GaTaO4 (Pna21), (010) surface, 4.6 Å film by DFT-HSE06 → theoretical VBM–CBM gap 5.1 eV; vs experiment: bulk GaTaO4 (P2/c): band gap 4.61 eV (powder, diffuse reflectance)
Rh6CoPt2 (C2/m) by DFT-PBEsol → theoretical VBM–CBM gap 0.0 eV
NbCrTe5 (niobium chromium telluride) (P2_1/m), (010) surface, film 9.3 angstroms in thickness by HISS (remark: doubtful) → theoretical VBM–CBM gap 0.3 eV
CaNi2F6 (C2/m) by DFT-HSE06 → theoretical VBM–CBM gap 6.4 eV
Au2CuAg5 intermetallic (I4/mmm) by DFT-HSE06 → theoretical VBM–CBM gap 0.0 eV
NiCu2Al (R3m), (11-20) surface, 3.9 Å film by DFT-PBEsol → theoretical VBM–CBM gap 0.0 eV
Zr3PtCu2Al3 intermetallic (P-62m), (10-10) surface, film 17.0 angstroms in thickness by HSE12s → theoretical VBM–CBM gap 0.0 eV
InAl3PAs3 (R3m), (11-20) surface, 6.1 Å film by DFT-PBEsol → theoretical VBM–CBM gap 0.4 eV
GdLuO3 (gadolinium lutetium oxide) (Pnma), (001) surface, film 5.6 angstroms in thickness by DFT-HSE06 → theoretical VBM–CBM gap 4.1 eV
(100) Li3ClI2 surface (Imm2), film 4.3 angstroms in thickness by DFT-HSE06 → theoretical VBM–CBM gap 5.9 eV
CoTeMoO6 (P21212), sheet, 2 layers by HISS (remark: not the ground state) → theoretical VBM–CBM gap 4.2 eV
ordered In0.5Ga0.5AlBP3 (P1) by SCAN → theoretical VBM–CBM gap 1.1 eV
SrRhSn intermetallic (P4/nmm), (100) surface, film 13.4 angstroms in thickness by r²SCAN+SOC → theoretical VBM–CBM gap 0.0 eV
Hf3TiN (Pm-3m) by DFT-HSE06 → theoretical VBM–CBM gap 0.0 eV
Nb2CrRuN2 (niobium chromium ruthenium nitride) (P4mm), (110) surface, film 8.5 angstroms in thickness by DFT-HSE06 → theoretical VBM–CBM gap 0.0 eV
ZrTiSi (P4/nmm), (100) surface, 3.8 Å film by DFT-PBEsol → theoretical VBM–CBM gap 0.0 eV